First-principles data

HSE12 predicts that rhombohedral CsClI6 [No. 166] has a computed bandgap energy of 2.07 eV.

AM05 predicts that monoclinic Ga3SiCN3 [No. 6] has a computed bandgap energy of 2.65 eV.

In the lab, SnO2 (Pbcn) shows a band gap of 3.74 eV (film, optical transmission). HSE12 gives scrutinyite-type SnO2 (biaxially strained by +2.4% in the (001) plane) a computed bandgap energy of 3.34 eV.

LDA gives hexagonal TiPtAl [No. 194] a computed bandgap energy of 0.00 eV.

HSE06 gives tetragonal SrNaN [No. 107] a computed bandgap energy of 1.01 eV.

r²SCAN+rVV10 gives rhombohedral Mg3Ta2O8 [No. 166] a computed bandgap energy of 5.08 eV.

HSEsol predicts that tetragonal KNa4CuO2Se [No. 123] (-3% uniaxial strain parallel to [001]) has a computed bandgap energy of 2.84 eV.

HSEsol+SOC predicts that Ir2Ag5 [C2/m] has a computed bandgap energy of 0.00 eV.